Computed values

Formula & Symmetry & Theory & Remark & Bulk modulus [GPa] & experiment \\
\hline
zinc-blende hafnium carbide & F-43m, cubic & DFT (LDA) & - & 177 & HfC (Fm-3m): bulk modulus 242 GPa (room-temperature experiment of Brown et al. 1966) \\
orthorhombic titanium orthosilicate & Cmmm, orthorhombic & DFT-PBE & - & 235 & - \\
diamond cubic silicon & Fd-3m, cubic & DFT-r2SCAN & - & 96 & bulk modulus 98 GPa (isothermal) \\
Ge9Sn2C & Cm & SevenNet-l3i5 (machine-learned potential) & - & 64 & - \\
trigonal ILiNiO6 & P312, trigonal & DFT-PBE & - & 65 & - \\
orthorhombic AlGaSb2 & Pmc2_1, orthorhombic & SevenNet-l3i5 (machine-learned potential) & - & 39 & - \\
bcc Fe & Im-3m & DFT-r2SCAN & doubtful & 176 & bulk modulus 165 GPa \\
K4AgAuAs2 & C2/m & PET-OMAD-S+D3(BJ) (machine-learned potential) & - & 27 & - \\